Crystal & Symmetry & System & Functional & Result \\
\hline
LiBa15Sn8Te24 & P1 & - & HSEsol & theoretical energy gap 0.52 eV \\
K2HfTe3 & #11 & - & r²SCAN+rVV10 & formation energy from the elements -1.17 eV atom⁻¹ \\
Li2CdSiSe4 & I-4 & - & r²SCAN+rVV10 & formation energy from the elements -0.95 eV atom⁻¹ \\
ZnInGaSe4 & #82 & - & r²SCAN+rVV10 & formation energy from the elements -0.74 eV atom⁻¹ \\
BaZn2O3 & #71 & - & a hybrid's calculation of manganese's light (HSE06 ΔSCF on r²SCAN+U's structure, scaled to measurement) & Mn²⁺ emission energy 1.635 eV \\
monoclinic GaTe & #12 & zinc at an interstitial site (Zn_i) & r²SCAN+rVV10, against HSE06's band edges & donor energy level below the bottom of the conduction band 1.01 eV; trap depth of the deepest defect level, relative to the nearest band edge 0.67 eV \\
TaW7 & #123 & - & r²SCAN & equilibrium crystal shape (ECS) elongation 1.01; ECS flatness 1; fraction of the Wulff shape covered by the predominant {hkl} family 34 %; weighted surface energy γ̄ (Wulff shape) 3.61 J/m2; energy of formation of a 5 nm nanocrystal 0.400 eV atom⁻¹; sphericity of the equilibrium crystal shape 0.96 \\
Hf2MoO6 & #2 & - & r²SCAN+U & crystal density 9.06 g/cm³; energy relative to the most stable decomposition products 76 meV per atom \\
Zr4CoPd & I422 & - & r²SCAN & net spin moment 0.00 Bohr magnetons per atom \\
Sr3NiPtO6 & #167 & - & r²SCAN & crystal density 6.86 g/cm³; energy relative to the most stable decomposition products -3 meV per atom; atomisation energy per atom 5.12 eV atom⁻¹ \\
TiWRe2 & #225 & - & r²SCAN & bulk modulus B 304 GPa \\
CrSi2-type VGe2 & - & - & r²SCAN & atomic volume 14.4 Å^3/atom \\
YAsS & Pnma & - & r²SCAN & shear modulus G 60 GPa; Young modulus 146 GPa \\
UCoGa & #189 & - & r²SCAN & formation energy from the elements -0.32 eV atom⁻¹ \\
Ta2W4Mo & #166 & - & r²SCAN & formation energy from the elements -0.13 eV atom⁻¹ \\
Sc2Pt4Al3 & #64 & - & r²SCAN & formation energy from the elements -1.21 eV atom⁻¹ \\